FePtNi2 (Pmmm), biaxial ε_∥ = -2.4%, (001) plane by PET-OMat-S (machine-learned potential) → V/N 11.8 A^3/atom
GeSb2Se4, two-dimensional (2D) nanosheet, under an in-plane biaxial strain of -0.75% by HSE06@PBE → theoretical energy band gap 0.51 eV
strontium stannate (SrSnO3) (Imma) by PBEsol (remark: without LO-TO splitting) → ω_max(Γ) 729 1/cm
Bi3As5 (R3m), at 3 GPa by PBEsol → relative volume change -5.272 %
CuCo2MnGe2 (P-3m1) by PBEsol → V/N 12.0 A^3/atom
Hf2SeS (Imm2) by PBEsol → V/N 17.7 A^3/atom
Fe2CoNi (Cm), at 10 GPa by r²SCAN → DOS near E_F (about ±0.2 eV) 0.653 states/eV per atom, average band velocity magnitude at E_F 3.680 10⁵ m/s, near-E_F spin polarization -59.56 %, largest local spin magnetic moment μ_spin 2.857 μB
TaAg3 (Pm-3m), +3% uniaxial strain along [111] by LDA → DOS near E_F (about ±0.2 eV) 1.918 states/eV per atom
WMoO6 (Imma), at 6 GPa by r²SCAN → a 7.433 Å, lattice parameter b 7.434 Å, c lattice constant 7.845 Å, mass density 5.758 g/cm^3, average nearest-neighbor distance ⟨d_NN⟩ 1.805 Å, distance from molybdenum to the closest atom in its first coordination shell 1.723 Å
Ag3Cu3Sn2 (Pmm2), biaxial ε_∥ = -1.5%, (100) plane by PBEsol → longest center-to-vertex distance in the Sn coordination polyhedron 2.943 Å, perpendicular strain ε_⊥ along the (100) normal 1.760 %
SnSi3CGe3 (Cm), +0.75% strain applied along the [010] axis by GFN1-xTB (tight binding) → strain energy 0.248 meV atom⁻¹, applied uniaxial stress (σ > 0 for tension) 0.668 GPa
HfTiSi2O8 (P2) by r²SCAN → theoretical direct band gap 3.179 eV
In6AlP5As2 (R3m), biaxial ε_∥ = -1.5%, (0001) plane by LAK → CBM effective mass 0.12 m₀
Ti4CN3 (P4/mmm) by PET-OMAD-S (machine-learned potential) (remark: without LO-TO splitting) → ω_max(Γ) 655 1/cm
WMoGeSi3 (Cm) by PET-MAD-S 1.6 (machine-learned potential) → Voigt–Reuss–Hill shear modulus 164.7 GPa, E_Hill 382.1 GPa
YSc3AlN5 (R3m) by r²SCAN → orientationally averaged effective hole mass (harmonic average) 0.407 m₀
Mn2Al2PbSn (P4mm), cell parameters taken from Mn2Al2PbGe by LDA → average nearest-neighbor distance ⟨d_NN⟩ 2.521 Å, Sn-site bond length averaged over the 9 nearest neighbours 2.741 Å
Na2NI (P-6m2) by PBEsol → V/N 23.9 A^3/atom
Ge4STeSe2 (Pm), biaxial ε_∥ = -0.5%, (001) plane by PBEsol (remark: doubtful) → CBM effective mass 0.23 m₀
CdPbPF (P-6m2) by PW91 → DOS near E_F (about ±0.2 eV) 0.263 states/eV per atom, average band velocity magnitude at E_F 6.566 10⁵ m/s
Hf2TaNbC4 (C2/m), -3% biaxial strain in the (001) plane by r²SCAN → theoretical energy band gap 0.00 eV
MnCoNi6 (P4/mmm), +1.6% biaxial strain in the (001) plane, other dimensions held by PBE → total magnetic moment per atom 1.12 μ_B/atom
Mn2FeCo (P4/mmm) by MEAM (force field) (remark: without LO-TO splitting) → ω_max(Γ) 239 1/cm
bcc Fe (Im-3m) by LDA → V/N 10.4 A^3/atom; vs experimental value: volume 11.70 Å³/atom (8 K, diffraction)
C15 ZrZn2 by r²SCAN → V/N 16.5 A^3/atom; vs experimental value: volume 16.86 Å³/atom (diffraction)
HfPdSe4 (P2/m), -1.5% biaxial strain in the (100) plane by rev-vdW-DF2 → a 5.991 Å, lattice parameter b 3.697 Å, c lattice constant 6.075 Å, mass density 7.418 g/cm^3, average nearest-neighbor distance ⟨d_NN⟩ 2.584 Å, distance from palladium to the closest atom in its first coordination shell 2.547 Å
Na3AlP2 (C2/c), -4.5% biaxial strain in the (001) plane by r²SCAN → V/N 20.9 A^3/atom; vs experimental value: unstrained Na3AlP2 (Ibam): volume 22.63 Å³/atom (diffraction)
Mg4TiSiO8 (P3m1) by r²SCAN (remark: doubtful) → CBM effective mass 8.23 m₀
SnO2 (P3121), +1% biaxial strain in the (10-10) plane by PBE0 → theoretical direct band gap 4.162 eV; vs experimental value: unstrained SnO2 (P42/mnm): band gap 3.5 eV (approximate)
SbB5N6 (R32), cell parameters taken from AlB5N6 by GFN1-xTB (tight binding) → DOS near E_F (about ±0.4 eV) 0.425 states/eV per atom
Y2Ni8GaAl (Cmmm) by PBEsol (remark: without LO-TO splitting) → ω_max(Γ) 413 1/cm
2-manganese tetraphosphide by PBEsol → V/N 14.2 A^3/atom; vs experimental value: volume 14.61 Å³/atom (diffraction)